Simulation summary

## intermetallic LaZn3Al [I4mm], at 2 GPa
DFT (r2SCAN) results
lattice constant a: 4.307 Å
lattice constant c: 10.36 Å
density: 6.256 g/cm³
mean distance to the nearest neighbour: 2.665 Å
shortest distance from Al to its first shell of neighbours: 2.491 Å
longest distance from Al to its first shell of neighbours: 2.549 Å

## Ga4In3P5As2 [R3m], +3% (0001) biaxial strain
DFT (r2SCAN) results
lattice constant a: 4.153 Å
lattice constant c: 68.50 Å
density: 4.517 g/cm³
mean distance to the nearest neighbour: 2.446 Å
shortest distance from P to its first shell of neighbours: 2.357 Å
longest distance from P to its first shell of neighbours: 2.560 Å

## C7H5IO2 [P21], at 4.5 GPa
r2SCAN+D3(BJ) results
lattice constant a: 3.640 Å
lattice constant b: 5.655 Å
lattice constant c: 14.16 Å
density: 2.828 g/cm³
mean distance to the nearest neighbour: 1.198 Å
longest distance from H to its first shell of neighbours: 1.083 Å

## C16H6S6 [C2/c], at 0.5 GPa
r2SCAN+D3(BJ) results
lattice constant a: 33.30 Å
lattice constant b: 3.804 Å
lattice constant c: 10.94 Å
density: 1.908 g/cm³
mean distance to the nearest neighbour: 1.331 Å
shortest distance from H to its first shell of neighbours: 1.078 Å
experiment: C16H6S6 (C2/c): a = 33.689, b = 3.883, c = 11.105 Å (160 K, X-ray diffraction, on the paper's own axes)

## ordered Cd0.6Zn0.4Te [Cm], +0.8% (100) biaxial strain
DFT (r2SCAN) results
lattice constant a: 14.96 Å
lattice constant b: 4.530 Å
lattice constant c: 11.14 Å
density: 5.618 g/cm³
mean distance to the nearest neighbour: 2.711 Å
shortest distance from Zn to its first shell of neighbours: 2.646 Å

## Ti5W3CN3 [Imm2]
DFT (r2SCAN) results
lattice constant a: 6.079 Å
lattice constant b: 7.002 Å
lattice constant c: 6.997 Å
density: 9.421 g/cm³
mean distance to the nearest neighbour: 2.033 Å
shortest distance from N to its first shell of neighbours: 2.000 Å

## intermetallic W5Co [Cmmm], under uniaxial strain of -0.75% in the [100] direction
DFT-PBEsol results
lattice constant a: 4.318 Å
lattice constant b: 13.03 Å
lattice constant c: 3.174 Å
density: 18.19 g/cm³
mean distance to the nearest neighbour: 2.658 Å
shortest distance from Co to its first shell of neighbours: 2.663 Å

## Pb4SbAsBr2 [I-4m2], +1.5% (001) biaxial strain
DFT (r2SCAN) results
lattice constant a: 6.429 Å
lattice constant c: 13.02 Å
density: 7.312 g/cm³
mean distance to the nearest neighbour: 3.000 Å
shortest distance from As to its first shell of neighbours: 2.825 Å
longest distance from As to its first shell of neighbours: 3.223 Å

## magnesium manganese nitride (Mg2MnN3) [P-1]
DFT-PBEsol results
lattice constant a: 5.069 Å
lattice constant b: 5.311 Å
lattice constant c: 5.901 Å
density: 3.481 g/cm³
mean distance to the nearest neighbour: 1.845 Å
shortest distance from N to its first shell of neighbours: 1.680 Å

## bcc Fe [Im-3m], -1.6% uniaxial strain along [111]
DFT-PBEsol results
lattice constant a: 2.777 Å
density: 8.660 g/cm³
mean distance to the nearest neighbour: 2.373 Å
shortest distance from Fe to its first shell of neighbours: 2.373 Å
longest distance from Fe to its first shell of neighbours: 2.416 Å
mean transverse strain: 0.403 %
experiment: unstrained Fe (Im-3m): density 7870 kg/m³, or 7.87 g/cm³ (at STP); unstrained Fe (bcc, Im-3m): a = 2.866 Å (polycrystal, 298 K, high-purity vacuum-melted iron)

## C17H13F3O5S [P-1], at 1 GPa
rVV10 results
remark: doubtful
lattice constant a: 7.943 Å

## intermetallic CrIr3 [Pm-3m]
DFT-PBEsol results
lattice constant a: 3.775 Å
density: 19.40 g/cm³
mean distance to the nearest neighbour: 2.670 Å
shortest distance from Cr to its first shell of neighbours: 2.670 Å
longest distance from Cr to its first shell of neighbours: 2.670 Å
experiment: a = 3.801 Å (α', ordered Cu3Au type)

## La5As4Sb [Immm]
DFT (r2SCAN) results
lattice constant a: 4.425 Å
lattice constant b: 6.284 Å
lattice constant c: 22.19 Å
density: 6.007 g/cm³
mean distance to the nearest neighbour: 3.099 Å

## Sc4GeTe3 [Cmmm], Cmmm ordering
DFT (r2SCAN) results
lattice constant a: 8.281 Å
lattice constant b: 11.64 Å
lattice constant c: 4.080 Å
density: 5.364 g/cm³
mean distance to the nearest neighbour: 2.806 Å

## ordered Ga0.6Al0.4P0.8Sb0.2 [R3m], -2.25% (11-20) biaxial strain
DFT (r2SCAN) results
lattice constant a: 3.903 Å
lattice constant c: 47.43 Å
density: 3.980 g/cm³
mean distance to the nearest neighbour: 2.351 Å
shortest distance from Ga to its first shell of neighbours: 2.317 Å
longest distance from Ga to its first shell of neighbours: 2.595 Å

## Sn5GeSe6 [C2/m]
DFT (r2SCAN) results
lattice constant a: 7.310 Å
lattice constant b: 12.62 Å
lattice constant c: 7.292 Å
density: 5.965 g/cm³
mean distance to the nearest neighbour: 2.914 Å
β of the conventional cell: 109.4 °

## Y3Ag2Al7 [R-3m]
DFT (r2SCAN) results
lattice constant a: 5.533 Å
lattice constant c: 26.23 Å
density: 4.810 g/cm³
mean distance to the nearest neighbour: 2.808 Å
experiment: a = 5.543, c = 26.256 Å (polycrystal, powder XRD)

## intermetallic MnAl3 [P42/mnm], +1.6% (001) biaxial strain
DFT-PBEsol results
lattice constant a: 6.298 Å
lattice constant c: 6.473 Å
density: 3.515 g/cm³
mean distance to the nearest neighbour: 2.420 Å
shortest distance from Mn to its first shell of neighbours: 2.414 Å
longest distance from Mn to its first shell of neighbours: 2.483 Å
experiment: unstrained MnAl3 (phase not stated): density 3.896 g/cm³ (X-ray)

## intermetallic W2CoAl3 [R-3m], -1.5% (0001) biaxial strain
DFT (r2SCAN) results
lattice constant a: 4.907 Å
lattice constant c: 11.42 Å
density: 10.62 g/cm³
mean distance to the nearest neighbour: 2.492 Å
shortest distance from W to its first shell of neighbours: 2.731 Å
longest distance from W to its first shell of neighbours: 3.030 Å

## intermetallic Ru7Co [Fm-3m]
DFT-PBEsol results
lattice constant a: 7.466 Å
density: 12.23 g/cm³
mean distance to the nearest neighbour: 2.640 Å

## Co4AgCu [Amm2]
DFT (r2SCAN) results
lattice constant a: 4.136 Å
lattice constant b: 7.817 Å
lattice constant c: 4.491 Å
density: 9.314 g/cm³
mean distance to the nearest neighbour: 2.491 Å

## TiSnS2Se2 [C2/m], +0.8% (100) biaxial strain
r2SCAN+rVV10 results
lattice constant a: 13.46 Å
lattice constant b: 3.616 Å
lattice constant c: 6.425 Å
density: 4.684 g/cm³
mean distance to the nearest neighbour: 2.519 Å
shortest distance from Ti to its first shell of neighbours: 2.468 Å

## Zn6SSe2Te3 [Pm], -3% (001) biaxial strain
DFT-PBEsol results
lattice constant a: 6.893 Å
lattice constant b: 3.992 Å
lattice constant c: 10.24 Å
density: 5.687 g/cm³
mean distance to the nearest neighbour: 2.421 Å
shortest distance from Te to its first shell of neighbours: 2.550 Å

## Zr8Cu2AsP [P4/m], at 10 GPa
DFT (r2SCAN) results
lattice constant a: 6.374 Å
lattice constant c: 10.57 Å
density: 7.445 g/cm³
mean distance to the nearest neighbour: 2.696 Å
shortest distance from Zr to its first shell of neighbours: 2.710 Å
longest distance from Zr to its first shell of neighbours: 3.446 Å

## CaRhIn [Pnma]
DFT (r2SCAN) results
lattice constant a: 7.274 Å
lattice constant b: 4.364 Å
lattice constant c: 8.240 Å
density: 6.547 g/cm³
mean distance to the nearest neighbour: 2.843 Å
experiment: a = 7.3, b = 4.331, c = 8.288 Å (cell quoted from ICSD entry 410841, on the paper's own axes)

## SrCaS2O8 [R-3], +1.6% uniaxial strain along [0001]
hybrid DFT (HSE06) results
lattice constant a: 4.954 Å
lattice constant c: 22.35 Å
density: 3.353 g/cm³
mean distance to the nearest neighbour: 1.658 Å
shortest distance from O to its first shell of neighbours: 1.467 Å
longest distance from O to its first shell of neighbours: 1.468 Å

## C2H6N4Se2 [P21/c], at 3 GPa
HSE06+D3 results
remark: doubtful: two programs disagree under rVV10
lattice constant a: 6.275 Å
lattice constant b: 4.364 Å
lattice constant c: 11.53 Å

## CH2ClI [Pna21], at 4 GPa
r2SCAN+D3(BJ) results
lattice constant a: 7.683 Å
lattice constant b: 3.879 Å
lattice constant c: 21.00 Å
density: 3.745 g/cm³
mean distance to the nearest neighbour: 1.429 Å
shortest distance from Cl to its first shell of neighbours: 1.756 Å
experiment: CH2ClI (Pna21): a = 7.967, b = 4.87, c = 21.351 Å (180 K, diffraction, on the paper's own axes)

## LiMgBN2 [I-4m2]
hybrid DFT (HSE06) results
lattice constant a: 3.770 Å
lattice constant c: 8.860 Å
density: 1.848 g/cm³
mean distance to the nearest neighbour: 1.633 Å
experiment: LiMgBN2 (tetragonal): density 1.81 g/cm³ (X-ray density)

## ordered Cd0.4Zn0.6Se [I-4m2]
hybrid DFT (HSE06) results
lattice constant a: 4.139 Å
lattice constant c: 29.63 Å
density: 5.339 g/cm³
mean distance to the nearest neighbour: 2.530 Å
shortest distance from Zn to its first shell of neighbours: 2.484 Å
longest distance from Zn to its first shell of neighbours: 2.488 Å

## hafnium cobalt boride (Hf2Co6B) [Fm-3m]
DFT (r2SCAN) results
lattice constant a: 7.476 Å
density: 11.47 g/cm³
mean distance to the nearest neighbour: 2.104 Å

## Zr2Mo2CN3 [Imm2]
DFT-PBEsol results
lattice constant a: 2.981 Å
lattice constant b: 11.51 Å
lattice constant c: 5.204 Å
density: 7.970 g/cm³
mean distance to the nearest neighbour: 2.176 Å